Calculated properties

Within DFT-LDA, trigonal Al<sub>3</sub>Ga<sub>2</sub>BN<sub>6</sub> [P3m1] is found to have a calculated E<sub>g</sub> (direct) of 3.246 eV. CdCl2-type NiCl2 [R-3m] was studied in r2SCAN+rVV10, where its volume equals 20 Å^3/atom. Experiment gives it a volume of 20.31 Å³/atom (diffraction). orthorhombic ZnMgO<sub>2</sub> [Pmma] (biaxially strained by -2% in the (100) plane) was studied in PBE+D3(BJ), where its volume equals 11 Å^3/atom. cubic CuNi [Pm-3m] was studied in DFT-LDA, where its Fermi velocity averaged over the Fermi surface equals 2.237 10⁵ m/s, its max. atomic spin moment m<sub>s</sub> equals 0.106 Bohr magnetons and its total energy with respect to the CuPt structure type equals 81.87 meV atom⁻¹. cubic NbTaK<sub>2</sub>O<sub>6</sub> [Fm-3m] was studied in GGA-PBE, where its a equals 8.048 angstrom, its mass density equals 5.710 g cm⁻³, its avg. NN distance r<sub>NN</sub> equals 2.177 angstrom, its shortest center-to-vertex distance in the K coordination polyhedron equals 2.845 angstrom and its first-shell K bond distance (max.) equals 2.845 angstrom. Within GGA-PBE, rock-salt InN [Fm-3m] (at 3 GPa) (remark: without LO-TO splitting) is found to have an ω<sub>max</sub>(Γ) of 262 cm-1. Experimentally, InN (F-43m) has a highest zone-centre phonon of 457 cm⁻¹ (film, Raman scattering). Within GGA-PBEsol, cubic PtCo<sub>3</sub> [Pm-3m] (pressure: 5 GPa) is found to have a D(E) averaged from about 0.2 eV below to about 0.2 eV above E<sub>F</sub> of 1.214 states/eV per atom, a Fermi velocity averaged over the Fermi surface of 3.328 10⁵ m/s, a near-E<sub>F</sub> spin polarization of -59.88 % and a max. atomic spin moment m<sub>s</sub> of 1.702 Bohr magnetons. orthorhombic BAlNSb [Pmm2] (pressure: 9 GPa) was studied in GGA-PBEsol, where its D(E) averaged from about 0.2 eV below to about 0.2 eV above E<sub>F</sub> equals 0.218 states/eV per atom and its Fermi velocity averaged over the Fermi surface equals 7.735 10⁵ m/s. rhombohedral Pb<sub>2</sub>BiLiO<sub>6</sub> [R3] (biaxially strained by -0.5% in the (0001) plane) was studied in HSE06@PBE (remark: doubtful: the step to a band edge, which was taken from another method's bands, may not hold here), where its calculated bandgap energy equals 1.4 eV. Within rev-vdW-DF2, monoclinic Sn<sub>3</sub>GeO<sub>4</sub> [Cm] (pressure: 3 GPa) is found to have a first-shell Ge bond distance (max.) of 1.948 angstrom and a ΔV/V of -8.158 %. trigonal Ge<sub>5</sub>Si<sub>3</sub> [P3m1] (pressure: 1.5 GPa) was studied in GGA-PBE, where its ΔV/V equals -1.989 %. CrCo3 [R-3m] was studied in GGA-PBE, where its volume equals 11 Å^3/atom. tetragonal WCuKN<sub>2</sub> [P-4m2] was studied in WC (remark: doubtful: it includes the strain energy of another functional's geometry), where its ΔH<sub>f</sub> equals 0.1 eV per atom. Within GGA-PBE, hexagonal Co<sub>3</sub>Ti<sub>3</sub>Ge<sub>2</sub>Si [P-62m] ((0001)-plane biaxial strain: +1%, cell clamped out of plane) (remark: doubtful: the average over energy may be far from the value at the Fermi level itself, and can even change the other way) is found to have a D(E) averaged from about 0.2 eV below to about 0.2 eV above E<sub>F</sub> of 0.868 states/eV per atom. trigonal Sn<sub>2</sub>S<sub>2</sub>SeTe [P3m1] (biaxially strained by -0.75% in the (0001) plane) was studied in PBE+D3(BJ), where its a equals 3.764 angstrom, its cell parameter along the c axis equals 12.25 angstrom, its mass density equals 5.612 g cm⁻³, its avg. NN distance r<sub>NN</sub> equals 2.698 angstrom, its shortest center-to-vertex distance in the Te coordination polyhedron equals 2.928 angstrom and its first-shell Te bond distance (max.) equals 2.928 angstrom. Within MACE-MPA-0 (machine-learned potential), hexagonal Zr<sub>2</sub>SiO<sub>3</sub> [P-6m2] (remark: doubtful: it relaxed to a cell whose proportions differ from the given one's by over 8%) is found to have a volume of 16 Å^3/atom.